First-principles data

r²SCAN+rVV10 predicts that K4TlCe3Se8 [R-3m] has a volume of 30.5 Å³/atom.

r²SCAN gives Cs2Pb(TeO3)2 [R-3m] a volume of 22.2 Å³/atom.

r²SCAN predicts that YNi3Cu2 [P6/mmm] has a volume of 13.6 Å³/atom.

Experiment gives CeRuSi (P4/nmm) a volume of 20.24 Å³/atom (diffraction). r²SCAN predicts that CeRuSi (cerium ruthenium silicide) [P4/nmm] has a volume of 20.4 Å³/atom.

In the lab, C20H20N4 (P-1) shows a volume of 9.45 Å³/atom (123 K, diffraction). r²SCAN+rVV10 predicts that C<sub>20</sub>H<sub>20</sub>N<sub>4</sub> [P-1] has a volume of 9.0 Å³/atom.

r²SCAN gives B2CuRh5Sc2 [P4/mbm] a volume of 12.9 Å³/atom.

r²SCAN+U gives Ca<sub>2</sub>MnVO<sub>6</sub> (calcium manganese vanadium oxide) [P2<sub>1</sub>/m] a volume of 10.9 Å³/atom.

r²SCAN+rVV10 predicts that SrYAuSe<sub>3</sub> (strontium yttrium gold selenide) [P2<sub>1</sub>/m] has a volume of 25.6 Å³/atom.

r²SCAN gives the Sc-Mg-Tl compound ScMgTl<sub>2</sub> [P4/mmm] a volume of 22.8 Å³/atom.

r²SCAN predicts that the Sc-Rh-Zn compound ScRh<sub>4</sub>Zn<sub>8</sub> [I4/mmm] has a volume of 15.1 Å³/atom.

r²SCAN gives Ag2UO2F4 [C2/m] a volume of 14.1 Å³/atom.

r²SCAN predicts that Ba<sub>3</sub>(CO<sub>3</sub>)Cl<sub>4</sub> [Pnma] has a volume of 22.8 Å³/atom.

r²SCAN gives the Mn-Ni-Ga compound MnNiGa<sub>2</sub> [P4/mmm] a volume of 12.9 Å³/atom.

r²SCAN+rVV10 gives Ba<sub>6</sub>AsS<sub>2</sub>Cl<sub>3</sub> [C2/m] a volume of 32.9 Å³/atom.

r²SCAN gives Sc2MgAu2Zn2Al [P-4m2] a volume of 17.3 Å³/atom.

Experimentally, CrPS4 (C2) has a volume of 20.16 Å³/atom (diffraction). r²SCAN+rVV10 gives CrPS<sub>4</sub> [C2/m] a volume of 20.2 Å³/atom.

r²SCAN gives GdSc<sub>3</sub>(BO<sub>3</sub>)<sub>4</sub> [R32] a volume of 10.9 Å³/atom.

r²SCAN+U predicts that Ag<sub>2</sub>CrH<sub>2</sub>F<sub>8</sub> [C2/m] has a volume of 11.5 Å³/atom.

r²SCAN predicts that the Cr-Rh-Ir compound Cr<sub>5</sub>Rh<sub>6</sub>Ir [Immm] has a volume of 13.6 Å³/atom.

r²SCAN predicts that the Fe-Co compound FeCo<sub>3</sub> [P4/mmm] has a volume of 11.1 Å³/atom.

r²SCAN gives the Ba-Ir-Sn compound Ba<sub>3</sub>Ir<sub>4</sub>Sn<sub>16</sub> [I4/mmm] a volume of 27.4 Å³/atom.

r²SCAN predicts that Y4CuAg2Al [R-3m] has a volume of 23.1 Å³/atom.

As measured, (C6H8N4)Cl2 (C2/m) has a volume of 11.60 Å³/atom (293 K, diffraction). r²SCAN+rVV10 gives (C<sub>6</sub>H<sub>8</sub>N<sub>4</sub>)Cl<sub>2</sub> [C2/m] a volume of 11.0 Å³/atom.

r²SCAN gives MgPd2Ga4 [P42/mnm] a volume of 16.8 Å³/atom.

r²SCAN predicts that the La-Co-Sn compound La<sub>7</sub>Co<sub>2</sub>Sn<sub>3</sub> [Cmmm] has a volume of 29.6 Å³/atom.

r²SCAN predicts that Ti4Co5Ga [P4/mmm] has a volume of 13.0 Å³/atom.

r²SCAN predicts that the Ca-Zn-Ga-Al compound Ca<sub>2</sub>Zn<sub>3</sub>Ga<sub>4</sub>Al [P-4m2] has a volume of 18.9 Å³/atom.

r²SCAN+rVV10 predicts that K<sub>6</sub>TcP<sub>4</sub> (potassium technetium phosphide) [P6<sub>3</sub>mc] has a volume of 30.7 Å³/atom.

r²SCAN predicts that LiBaAgSiS<sub>4</sub> [I-4] has a volume of 22.5 Å³/atom.

r²SCAN predicts that the Ba-Ca-Ag compound Ba<sub>12</sub>CaAg<sub>6</sub> [Im-3] has a volume of 47.1 Å³/atom.

r²SCAN+rVV10 predicts that Rb<sub>3</sub>K<sub>3</sub>PuBr<sub>8</sub> (rubidium potassium plutonium bromide) [R-3m] has a volume of 39.5 Å³/atom.

r²SCAN+rVV10 gives Tl<sub>2</sub>PbBeCl<sub>6</sub> (thallium lead beryllium chloride) [R3] a volume of 30.4 Å³/atom.